DFT results

CaZnGa2Si in No. 44
functional: LDA
density of states within about 0.2 eV of the Fermi level: 0.226 states/eV per atom

CsCa2TaO5 in No. 71
functional: MACE-MPA-0 (machine-learned potential)
formation energy: -2.90 eV/atom

ScAgTe2 in No. 160
functional: LDA (VWN)
remark: doubtful: it includes the strain energy of another functional's geometry
energy relative to the P-3m1 structure: 16.31 meV/atom

La3Rh2In3 in No. 189, same cell size and shape as Sc3Rh2In3
functional: TM
calculated band gap: 0.00 eV

WTa5C6 in C222
functional: PBEsol
density of states within about 0.4 eV of the Fermi level: 0.402 states/eV per atom
shear modulus (Hill average): 75.06 GPa
Young's modulus (Hill average): 204.2 GPa
Poisson's ratio (Hill average): 0.360
longitudinal speed of sound in a polycrystal: 5.388 km/s
transverse speed of sound in a polycrystal: 2.516 km/s

RuCoGa2 in P4/mmm
functional: LDA
volume: 12.3 Å³/atom

Ti3NbPdPt in No. 139
functional: TPSS
calculated band gap: 0.00 eV

Cs4BeAs2 in No. 166
functional: SG4
remark: without LO-TO splitting
highest zone-center phonon: 769 cm-1

La2PtGe3 in Imm2, on the lattice of La2PtSi3
functional: PBEsol
density of states within about 0.2 eV of the Fermi level: 0.449 states/eV per atom

MgHg3RhNi in C2/m, at 4 GPa
functional: PBEsol
remark: without LO-TO splitting
highest zone-center phonon: 334 cm-1

KRuO3 in No. 123
functional: PBEsol
resistivity at 300 K: 11.8 μΩ cm

CaLaRh2 in Fm-3m
functional: SevenNet-0 (machine-learned potential)
longitudinal speed of sound in a polycrystal: 3.580 km/s
transverse speed of sound in a polycrystal: 1.566 km/s
elastic Debye temperature: 188.6 K

AuInTe4 in No. 12, +3% biaxial strain in (001), no Poisson relaxation
functional: r2SCAN
lowest optical phonon at the zone centre (negative if imaginary): 27.59 cm⁻¹

Ti2Pt2PbSi in No. 115
functional: PBEsol
elastic constant C13: 126.9 GPa
elastic constant C33: 215.8 GPa
elastic constant C44: 69.03 GPa
Poisson's ratio (Hill average): 0.331
longitudinal speed of sound in a polycrystal: 4.671 km/s
transverse speed of sound in a polycrystal: 2.345 km/s

Ba2LaRuO6 in P-1, at 16 GPa
functional: HSE06
remark: not the ground state; doubtful: the cells may differ in a second way, such as a distortion that only some of them made, so their differences needn't come from the stated change
lattice constant a: 5.851 Å
lattice constant b: 5.852 Å
lattice constant c: 5.795 Å
longest distance from O to its first shell of neighbours: 1.913 Å

geikielite (MgTiO3), uniaxially strained by -4.5% along [0001]
functional: MS1
volume: 10.1 Å³/atom
measured: unstrained MgTiO3 (R-3): volume = 10.25 Å³/atom (diffraction)